First-principles data

C2H8CdI2N4Te2 (space group P21/c)
functional: SevenNet-l3i5+D3(BJ) (machine-learned potential)
E_form: -0.27 eV per atom

CaRhCoP2 (space group I-4m2), at 8 GPa
functional: r2SCAN
calculated energy gap: 0.00 eV

hcp scandium
functional: BEEF-vdW
mean atomic volume: 24.4 A^3/atom
experiment: volume = 25.00 Å³/atom (diffraction)

SiSSe (space group P21/c), under uniaxial strain of -2% in the [001] direction
functional: LC-ωPBE
calculated energy gap: 8.80 eV

TiSiGe (space group Amm2), -1.5% (010) biaxial strain
functional: r2SCAN
longest Ge–neighbour distance in the first coordination sphere: 3.225 Å
lattice strain Δd/d0 of the (010) planes: 0.940 %

Au5Cu3 (space group I4mm), pressurized to 4 GPa
functional: AM05
density of states N(E) averaged over approximately EF ± 0.2 eV: 0.260 states/eV per atom

Ge3Si4C3 (space group R3m), at 4.5 GPa
functional: r2SCAN
relative volume change: -3.578 %

KTcCl6 (space group R-3m)
functional: PBEsol
remark: without LO-TO splitting
top zone-centre optical mode: 366 cm^-1

Ga4BP4Sb (space group R3m)
functional: PBEsol
E_form: -0.09 eV per atom

Ag3AsSe3 (space group R3c)
functional: optB88-vdW
remark: doubtful: it includes the strain energy of another functional's geometry
E_form: -0.07 eV per atom
experiment: formation enthalpy = -101.8 kJ/mol, or -0.1507 eV/atom (powder, 298 K, EMF with solid electrolyte)

LiIrSn2 (space group Cmcm)
functional: r2SCAN
D_calc: 9.011 g/cm³
⟨dNN⟩: 2.731 Å
lattice parameter along the a axis: 4.178 Å
cell parameter along the b axis: 10.20 Å
cell parameter along the c axis: 7.551 Å
mean bond length between the Li site and its 13 nearest neighbours: 3.207 Å

Cd4MgSTe4 (space group R3m)
functional: r2SCAN
effective mass of electrons: 0.15 m_0